Simulation summary

LiCoPO4 (Cmcm) by PBE => total magnetic moment per atom 0.00 μ_B/atom [experiment: LiCoPO4 (olivine, orthorhombic, Pnma): saturation moment per atom 0.5143 μB (along b, pulsed-field magnetization)]
defect chalcopyrite CdIn2Te4 by r2SCAN => ε_elec from r2SCAN 8.46
orthorhombic Li5ON (Imm2, #44) by r2SCAN => formation energy per atom -1.00 eV atom⁻¹
rock-salt YN (Fm-3m) by PBE => density 5.79 g cm⁻³, decomposition energy ΔEd (compound minus competing phases) -1699 meV atom⁻¹, cohesive energy of the solid 6.43 eV atom⁻¹ [experiment: density 5.89 g/cm³ (X-ray density), cohesive energy 1197 kJ/mol (heats of formation)]
K8Ni2Mo3O16 (P1) by r2SCAN+U (remark: the magnetic order is undecided) => highest magnetic moment on any atom 0.83 μB, magnetisation μ0M 0.04 T, energy gain of the FM state over the most stable alternative spin configuration 0.0 meV per magnetic atom
CsMgSb (P63/mmc) by HSEsol => total magnetic moment per atom 0.00 μ_B/atom
orthorhombic RhF4 (Fdd2, #43) by r2SCAN => highest magnetic moment on any atom 0.51 μB, magnetisation μ0M 0.19 T, energy gain of the FM state over the most stable alternative spin configuration 1 meV per magnetic atom
FeCrO4 (I41md) by r2SCAN+U => highest magnetic moment on any atom 3.63 μB, magnetisation μ0M 1.21 T, magnitude of the spin polarisation P at the Fermi energy 100 %, energy gain of the FM state over the most stable alternative spin configuration 36 meV per magnetic atom
rhombohedral MgPoF6 (R-3, #148) by r2SCAN => theoretical bandgap energy 5.79 eV
monoclinic Sr3Ir2O9 (C2, #5) by r2SCAN => total magnetic moment per atom 0.00 μ_B/atom
Ba2ScRuO6 (I4/mmm) by r2SCAN => V/N 13.5 Å^3/atom
monoclinic Sc2Cm4O9 (C2/m, #12) by r2SCAN => V/N 14.0 Å^3/atom
monoclinic RbP2N3S (P21, #4) by r2SCAN+rVV10 => total magnetic moment per atom 0.00 μ_B/atom
orthorhombic Mg2ZrSe4 (Cmmm, #65) by r2SCAN => total magnetic moment per atom 0.00 μ_B/atom
orthorhombic Cs3Co2(ClO4)Cl6 (Cmm2, #35) by r2SCAN => density 3.37 g cm⁻³, decomposition energy ΔEd (compound minus competing phases) 70 meV atom⁻¹, cohesive energy of the solid 3.25 eV atom⁻¹
ScPt2Zn (Fm-3m), no spin by PBE => V/N 16.2 Å^3/atom
tetragonal CsPtUNSe (P4/nmm, #129) by PBE => total magnetic moment per atom 0.28 μ_B/atom
rhombohedral ZrReTc (R3m, #160) by r2SCAN => formation energy per atom -0.35 eV atom⁻¹
rhombohedral RbYMg2S4 (R-3m, #166) by r2SCAN+rVV10 => density 2.92 g cm⁻³, cohesive energy of the solid 4.52 eV atom⁻¹
LiMgVO4 (I-4) by r2SCAN => formation energy per atom -2.63 eV atom⁻¹
PbSiF6 (P312) by PBE => theoretical minimum direct band gap 5.60 eV
orthorhombic MoO3 (Cmcm, #63) by r2SCAN+rVV10 => formation energy per atom -1.97 eV atom⁻¹ [experiment: MoO3 (Pnma): formation enthalpy -755.3 kJ/mol (298 K)]
cubic EuBr2 (Fm-3m, #225) by r2SCAN+rVV10 => V/N 32.3 Å^3/atom
AgZrIO6 (P312) by DD-r2SCANH with spin-orbit coupling => theoretical bandgap energy 3.28 eV
rhombohedral La2CSe (R-3m, #166) by PBE => total magnetic moment per atom 0.00 μ_B/atom
LaPd3Si2 (Imma) by the learned potential PET-MAD, at its own relaxed structure and not DFT's => volume after relaxation with a machine learning potential 17.44 Å^3/atom, MLIP formation energy (MLIP-relaxed structures) -0.849 eV atom⁻¹, formation energy with respect to competing phases, with relaxations and energies from the same ML interatomic potential 74 meV atom⁻¹
orthorhombic CsPrCdSe3 (Cmcm, #63) by r2SCAN+rVV10 (remark: 4f moments left out) => total magnetic moment per atom 0.00 μ_B/atom
rhombohedral MgMn(OH)6 (R3, #146) by r2SCAN+rVV10 => total magnetic moment per atom 0.00 μ_B/atom
tetragonal KCuH2 (I4/mcm, #140) by r2SCAN+rVV10 => formation energy per atom -0.06 eV atom⁻¹
Cu2Be3S4 (C2) by r2SCAN => formation energy per atom -0.79 eV atom⁻¹
hexagonal RbMgCl3 (P63/mmc, #194) by r2SCAN+rVV10 => total magnetic moment per atom 0.00 μ_B/atom
CaCu5-type YCo5, double counting: fixed, kelvin: 1200 by PBEsol+DMFT at 1200 K with a fixed double counting, paramagnetic => energy gap from paramagnetic DMFT 0.0 eV, DMFT mass enhancement 1/Z 2.0, Sommerfeld parameter γ per f.u. in dynamical mean-field theory (DMFT) 79.9 mJ/(mol K²), max. long-lived local moment mz (DMFT, PM phase) 1.0 μB, largest instantaneous local magnetic moment along one axis from DMFT 1.61 μB